DFT results

PBEsol run on Ni2SSe (P-6m2, hexagonal) finished: ΔH_f = -0.32 eV per atom
LDA (VWN) run on NiAs-type chromium monotelluride (P63/mmc, hexagonal) finished: magnetization M = 1.86 μB/atom; vs experimental value: saturation moment per atom 1.2 μB
TPSS run on TiHfCN (P3m1, trigonal) (remark: doubtful: it includes the strain energy of another functional's geometry) finished: ΔH_f = -0.85 eV per atom
non-SCC DFTB (tight binding) run on low quartz (silica) finished: C44 = 46.73 GPa, VRH Poisson's ratio = 0.015, v_L (polycrystal) = 5.142 km/s, polycrystalline transverse sound velocity = 3.609 km/s, Debye temperature Θ_D from the average sound velocity = 505.3 K; vs experimental value: C44 58.26 GPa (α-quartz), Poisson's ratio 0.08 (quartz, isotropic mean value for mineral), longitudinal speed of sound 6.048 km/s (295 K, Voigt-Reuss-Hill average of measured elastic constants), transverse speed of sound 4.09 km/s (295 K, Voigt-Reuss-Hill average of measured elastic constants), Debye temperature 602 K (hexagonal, from elastic constants, from elastic data)
SCAN run on CaVS3 (P4mm, tetragonal), ferromagnetic finished: magnetization M = 0.21 μB/atom
PBE run on TaNbB2 (R-3m, rhombohedral) finished: ΔH_f = -0.64 eV per atom
CHGNet 0.3.0 (machine-learned potential) run on Na2Zn2O3 (P21/c, monoclinic), -3.6% biaxial (100) strain at constant perpendicular cell length finished: strain energy E_s = 16.42 meV per atom, half-trace of the in-plane stress tensor (compression negative) = -5.984 GPa
PBE run on InAlO3 (Cc, monoclinic), +3% [010] uniaxial strain, lateral dimensions fixed finished: strain energy E_s = 5.382 meV per atom, uniaxial stress (+ tensile, − compressive) = 3.926 GPa
PBE run on Sb4S3Se3, sheet finished: average nearest-neighbour interatomic distance = 2.745 Å, thickness between the outermost atoms = 7.004 Å, cell parameter a = 3.990 Å, b = 6.902 Å, average Sb-site bond length (6 nearest neighbors) = 2.855 Å
BLYP run on GaAl2 (P-3m1), -2.4% biaxial strain in the (0001) plane (remark: doubtful: the k-mesh, or the interpolation on it, may be too coarse) finished: average volume per atom = 19.0 Å^3/atom
SevenNet-l3i5 (machine-learned potential) run on Co2Ni2VSi3 (Pm, monoclinic) finished: K_0 = 178 GPa
LDA run on Cu3In (P-3m1, trigonal), under 2 GPa pressure finished: cell parameter a = 2.769 Å, unit cell dimension c = 8.111 Å, ρ_calc = 9.415 g/cm^3, average nearest-neighbour interatomic distance = 2.513 Å